Simulation summary

- orthorhombic Mn1 Sc1 Si2 [Pbam, orthorhombic]: DFT-r2SCAN heat of formation -0.59 eV/atom
- orthorhombic Cu3 La2 Ni1 [Imm2, orthorhombic]: DFT-r2SCAN heat of formation -0.20 eV/atom
- Heusler Ni2MnSn [Fm-3m, cubic]: DFT-r2SCAN heat of formation -0.24 eV/atom; vs experiment: formation enthalpy = -119 kJ/mol (give or take 0.03, by high-temperature direct reaction calorimetry)
- Sr-åkermanite (Sr2MgSi2O7) [P-421m]: DFT-r2SCAN heat of formation -3.25 eV/atom; vs experiment: formation enthalpy = -921.74 kcal/mol (298 K)
- orthorhombic Fe1 Mn2 Sn3 [Cmmm, orthorhombic]: DFT-r2SCAN heat of formation -0.02 eV/atom
- KAg2FeV2O8 [P-3]: r2SCAN+U heat of formation -1.84 eV/atom
- cubic La1 Na3 O3 [Pm-3m, cubic]: DFT-r2SCAN heat of formation -2.23 eV/atom
- MAX-phase V2GeC: DFT-r2SCAN heat of formation -0.54 eV/atom
- orthorhombic Ca1 O6 Pb1 Zr2 [Pmc2_1, orthorhombic]: r2SCANh heat of formation -3.16 eV/atom
- orthorhombic Hg1 Se4 Zn3 [Pmn2_1, orthorhombic]: DFT-HSE06 heat of formation -0.73 eV/atom
- monoclinic Ba2 O3 Pb1 [P2_1/c, monoclinic]: DFT-HSE06 heat of formation -2.11 eV/atom
- YThCo4B4 [P4/mmm]: DFT-r2SCAN heat of formation -0.50 eV/atom
- beta-TeI: r2SCAN+rVV10 heat of formation -0.09 eV/atom; vs experiment: TeI (α, P-1): formation enthalpy = -7.95 kJ/mol (298.15 K, vapour pressure)
- cubic Al1 N1 [F-43m, cubic]: DFT-r2SCAN heat of formation -1.61 eV/atom; vs experiment: Al1 N1 (hexagonal, P63mc): formation enthalpy = -318 kJ/mol (298 K)
- triclinic Cr2 F2 Li3 O8 P2 [P-1, triclinic]: r2SCAN+U heat of formation -2.61 eV/atom
- orthorhombic Mg1 O5 V2 [Cmcm, orthorhombic]: r2SCAN+U heat of formation -2.63 eV/atom
- trigonal S1 Tl2 [P-3m1, trigonal]: DFT-r2SCAN heat of formation -0.43 eV/atom; vs experiment: S1 Tl2 (anti-CdI2 type): formation enthalpy = -97 kJ/mol
- trigonal Ga2 N2 Ta1 Zr3 [P3m1, trigonal]: DFT-r2SCAN heat of formation -1.10 eV/atom
- tetragonal Er1 Ga5 Pd1 [P4/mmm, tetragonal]: DFT-r2SCAN heat of formation -0.53 eV/atom
- monoclinic C2 Nb5 [C2/c, monoclinic]: DFT-r2SCAN heat of formation -0.42 eV/atom
- Ge2TeS [P21/m]: r2SCAN+rVV10 heat of formation -0.11 eV/atom
- LiMn2F7 [C2/c]: r2SCAN+U heat of formation -2.86 eV/atom
- monoclinic As2 Ba2 Ge1 [P2_1/c, monoclinic]: DFT-r2SCAN heat of formation -1.10 eV/atom
- monoclinic Pt1 Y2 Zn1 [P2_1/m, monoclinic]: DFT-r2SCAN heat of formation -0.88 eV/atom